{"compound": "PbCd₅S₂Se₄", "space_group": "No. 8", "method": "HSE06@PBE", "computed minimum direct energy gap [eV]": 2.180}
{"compound": "LaZnSbO", "space_group": "No. 129", "method": "DFT (PBE)", "density [g/cm^3]": 6.529, "avg. NN distance rNN [Å]": 2.580, "unit-cell parameter a [Å]": 4.246, "lattice constant c [Å]": 9.649, "mean distance between the antimony site and the 4 closest atoms [Å]": 2.744, "expt.": "a = 4.226, c = 9.538 Å (powder, 293 K, X-ray diffraction)"}
{"compound": "selenium (Se)", "space_group": "No. 152", "system": "-1% uniaxial strain along [0001]", "method": "optB88-vdW", "energy relative to the unstrained structure [meV/atom]": 0.463, "uniaxial stress (+ tensile, − compressive) [GPa]": -0.526}
{"compound": "L12 FePd₃", "method": "DFT (PBE)", "density [g/cm^3]": 10.60, "avg. NN distance rNN [Å]": 2.749, "unit-cell parameter a [Å]": 3.888, "mean distance between the iron site and the 12 closest atoms [Å]": 2.749, "expt.": "a = 3.849 Å"}
{"compound": "MoReSe₄", "space_group": "No. 187", "method": "rev-vdW-DF2", "volume [Å3/atom]": 20.2}
{"compound": "Hf₃Ti₂NbN₆", "space_group": "No. 38", "method": "PET-MAD-S 1.6 (machine-learned potential)", "volume [Å3/atom]": 10.9}
{"compound": "ScTiAl₂O₆", "space_group": "No. 146", "method": "DFT (PBEsol)", "volume [Å3/atom]": 9.6}
{"compound": "Cs3YI3Br3", "space_group": "R3m", "system": "at 1 GPa", "method": "DFT (PBEsol)", "computed minimum direct energy gap [eV]": 3.620}
{"compound": "vanadium monoselenide (VSe)", "space_group": "No. 63", "system": "+3% biaxial strain in the (001) plane", "method": "HSE06 hybrid DFT", "computed bandgap [eV]": 2.20}
{"compound": "ordered W₀.₅Mo₀.₅Te₂", "system": "2D slab, -1% uniaxial strain along a shortest lattice vector", "method": "DFT (PBEsol)", "work function [eV]": 4.41}
{"compound": "VW₃", "space_group": "No. 65", "system": "+2.4% biaxial strain in the (010) plane", "method": "DFT (PBEsol)", "volume [Å3/atom]": 15.4}
{"compound": "cubic silver(I) oxide", "method": "r2SCAN meta-GGA", "computed bandgap [eV]": 0.24, "expt.": "band gap 1.4 eV"}
{"compound": "hcp lithium metal", "space_group": "No. 194", "system": "+2% uniaxial strain along [11-20]", "method": "optB88-vdW", "lowest optical-branch frequency at the BZ center (negative for an imaginary mode) [1/cm]": 110.9}
{"compound": "BaSrHfTiO₆", "space_group": "No. 216", "method": "DFT (PBEsol)", "volume [Å3/atom]": 13.1}
{"compound": "lead metastannate (PbSnO₃)", "space_group": "No. 38", "system": "+2.25% biaxial strain in the (010) plane, other dimensions held", "method": "DFT (PBEsol)", "energy relative to the unstrained structure [meV/atom]": 11.54, "direction-averaged in-plane stress σip (positive for tension) [GPa]": 6.016}
{"compound": "tin carbide (SnC)", "space_group": "No. 186", "method": "DFT (PBEsol)", "remark": "without LO-TO splitting", "highest-frequency Γ mode without LO–TO splitting [1/cm]": 646}